Benchmark for phi-Mn3Al10

Lattice constant a
- calculated, GGA-PBEsol: 7.451 Å
- calculated, r²SCAN: 7.502 Å
- measured: 7.543 Å

Density
- calculated, r²SCAN: 3.75 g/cm³
- measured: 3.708 g/cm³ (X-ray)

Lattice constant c
- calculated, r²SCAN: 7.838 Å
- calculated, GGA-PBEsol: 7.723 Å
- measured: 7.898 Å